Computed values

In23MoAs8Te24 (space group Cm, #8) was studied in r2SCAN+rVV10, where its volume equals 33.5 Å³/atom.

CaCu15ZnGa15Te32 (space group P1, #1) was studied in r²SCAN, where its bulk modulus equals 53 GPa.

Within r²SCAN, CsRbSn2P2 (space group Pmc2_1, #26) is found to have a bulk modulus of 20 GPa.

ZnBeGeSiN4 (space group Pc) was studied in HSE, where its theoretical band gap equals 5.02 eV.

Within r²SCAN, RuGe (space group Pm-3m, #221) is found to have a density of 10.58 g/cm³, a cohesive energy of 5.30 eV/atom and a states at Fermi level of 0.182 per eV per atom.

Within r²SCAN, the (101) surface plane of baryte (BaSO4) is found to have a surface energy of 0.53 J/m2.

Within GGA-PBEsol, Sc3SnB5 (space group P-6m2) is found to have a shear modulus of 121 GPa and a Young's modulus of 286 GPa.

Within r²SCAN, the (001) surface of Pd29Tl7 (space group Pmm2) (remark: on the Pd5Tl side of (001), next to Pd) is found to have a barrier to splitting gaseous H2O in r2SCAN of 0.33 eV, a barrier to splitting adsorbed H2O in r2SCAN of 0.77 eV, a transition-state energy for splitting H2O in r2SCAN of 0.33 eV and an energy of H2O's fragments side by side in r2SCAN of -0.44 eV.

K3HgRu4O12 (space group R3, #146) was studied in r²SCAN, where its volume equals 14.4 Å³/atom.

Within HSE, Y3BiS6 (space group P2_1/m, #11) is found to have a theoretical least direct gap of 2.63 eV, a theoretical band gap with spin-orbit coupling of 2.07 eV, a density of 4.65 g/cm³ and an energy above competing phases of 31 meV/atom.

Within r²SCAN, Lu6Y5AgO18 (space group P-1, #2) is found to have a volume of 14.4 Å³/atom.

Fr3WAsSe3 (space group Pnma, #62) was studied in r²SCAN, where its net magnetic moment equals 0.00 μB/atom.

Within HSE06+D3, h-BN (space group P6_3/mmc, #194) is found to have a theoretical band gap of 4.98 eV. In the lab, it shows a band gap of 6.0 eV (hexagonal (α-BN), approximate).

LuBiO4 (space group Cmmm, #65) was studied in r2SCAN+rVV10, where its density equals 9.01 g/cm³, its energy above competing phases equals 43 meV/atom and its cohesive energy equals 5.30 eV/atom.

Ba5O(PO4)3 (space group P63/m) was studied in r²SCAN, where its formation energy equals -3.03 eV/atom.

alpha-NaOH (space group Cmcm) was studied in r2SCAN+rVV10, where its formation energy equals -1.46 eV/atom. Experimentally, it has a formation enthalpy of -426.6 kJ/mol, or -1.474 eV/atom (α, 298 K).

malayaite (CaSnSiO5) was studied in HSE, where its theoretical band gap equals 5.33 eV.

Within r²SCAN, Li2Ca2MgSn2Te6 (space group R-3m, #166) is found to have a formation energy of -1.07 eV/atom.

Within GGA-PBEsol, the (110) surface of Mg2Zr3N5 (space group I4/mmm) is found to have a work function of 2.85 eV.

CaAuH (space group Cmcm, #63) was studied in r²SCAN, where its net magnetic moment equals 0.00 μB/atom.

Within r2SCANh, Mg11As4Se5 (space group I-4m2) is found to have a formation energy of -1.13 eV/atom.

The (101) surface plane of CsMo2O6 (space group Cmmm, #65) was studied in r²SCAN, where its surface energy equals 0.54 J/m2.

Within r²SCAN, Bi2MgO6 (space group P42/mnm) (element: O, face: (1 0 0)) is found to have an energy of a vacancy of O in a face of -0.68 eV.

Within r²SCAN, CoNiGe2 (space group Pmn2_1, #31) (remark: the magnetic order is undecided) is found to have a largest atomic moment of 0.47 μB, a magnetisation of 0.00 T, a size of the spin polarisation at Fermi level of 0.00 % and a lead of parallel spins over the best other order of -4 meV per magnetic atom.

Within r²SCAN, the (10-11) surface of Pb10Ir6O27 (space group R3m) is found to have a surface energy of 0.94 J/m2.

Within r²SCAN, Ta3Hg2C2 (space group R-3m) is found to have a bulk modulus of 167 GPa.

Within HSE, eta-AlF3 is found to have a theoretical band gap of 10.37 eV. In experiments on AlF3 (R-3c), the band gap is 11.0 eV (approximate value).

The (011) surface plane of La2NiHfO6 (space group P2_1/c, #14) was studied in r2SCAN+U, where its surface energy equals 1.33 J/m2.

magnesite (MgCO3) was studied in r2SCAN+rVV10, where its density equals 3.07 g/cm³, its energy above competing phases equals -177 meV/atom and its cohesive energy equals 5.86 eV/atom. In experiments on it, the density is 3.009 g/cm³ (calcite type, 298 K, X-ray density) and the cohesive energy is 2707.7 kJ/mol (enthalpy of atomisation at 298 K).

Ge_{As} in half-Heusler LiMgAs was studied in the study of a defect (r2SCAN+rVV10, along one configuration coordinate), where its room-temperature width of the acceptor's emission band equals 0.31 eV and its defect's Huang-Rhys factor equals 7.2.

Within r²SCAN, TlAlO2 (space group R32) is found to have a volume of 14.8 Å³/atom. Measurements on TlAlO2 (R-3m) find a volume of 14.90 Å³/atom (diffraction).

The (10-11) surface plane of IrAg12Au7Zn8 (space group R3m, #160) was studied in r²SCAN, where its surface energy equals 1.00 J/m2.